First-principles data

Q: What does RPA@PBEsol give for Mn2FeZn (P4/mmm) (remark: doubtful: it includes the strain energy of another functional's geometry)?
A: The enthalpy of formation is 0.1 eV/atom.

Task: estimate the r2SCAN meta-GGA result for sulvanite-type Cu3VTe4 (P-43m).
Answer: unit-cell parameter a 5.907 Å, theoretical density 6.059 g/cm³ and average nearest-neighbour interatomic distance 2.559 Å
In the lab, it shows a = 5.859 Å (powder).

Q: What does AM05 give for Ta2WRu (Fm-3m)?
A: The DOS within ~0.2 eV of EF is 0.409 states/eV per atom and the ⟨vF⟩ is 3.794 10⁵ m/s.

Task: estimate the r²SCAN+D3(BJ) result for ZrPt2S3Se3 (Cm).
Answer: mh* (harmonic average over directions) 0.397 m_e

Task: estimate the HSE06 hybrid DFT result for HgPbS2 (Cm).
Answer: V/N 30 A^3/atom

Task: estimate the rVV10 result for BiNO2F6 (Cmmm) (remark: doubtful).
Answer: mh* (harmonic average over directions) 3.916 m_e

Task: estimate the PET-MAD-S 1.6 (machine-learned potential) result for ScRh3B2 (P6/mmm).
Answer: bulk modulus B 219 GPa

Q: What does PET-OMat-S (machine-learned potential) give for LuSc3In2N6 (P3m1)?
A: The bulk modulus B is 181 GPa.

Task: estimate the DFT (PBEsol) result for AgLi4NBr2 (R-3m) (remark: doubtful).
Answer: one-third of the trace of the high-frequency dielectric tensor 5.413 and directionally averaged long-wavelength refractive index 2.326

Task: estimate the DFT (PBEsol) result for D019 WCo3 (P63/mmc) (-1% uniaxial strain along [0001]).
Answer: lowest ω_opt(Γ) (< 0 if imaginary) 110.3 cm^-1

Q: What does DFT-LDA give for Zr2Ga (I4/mcm)?
A: The DOS within ~0.2 eV of EF is 1.040 states/eV per atom.

Q: What does rigid-ion Morse (force field) give for anatase-type ZrO2 (I41/amd) (+2.4% biaxial strain in the (110) plane)?
A: The strain energy is 10.48 meV atom⁻¹ and the mean in-plane stress σ∥ (positive = tensile) is 4.860 GPa.

Q: What does DFT-LDA give for Si3C (R3m) (at 7.5 GPa)?
A: The V/N is 13 A^3/atom.

Task: estimate the DFT (PBEsol) result for AgGaSiSe4 (I-4).
Answer: enthalpy of formation -0.4 eV/atom

Q: What does DFT (PBEsol) give for Pd2P4S5O7 (P1)?
A: The V/N is 16 A^3/atom.

Task: estimate the DFT-LDA result for Rb2S (P42/mnm).
Answer: computed band-gap energy 1.1 eV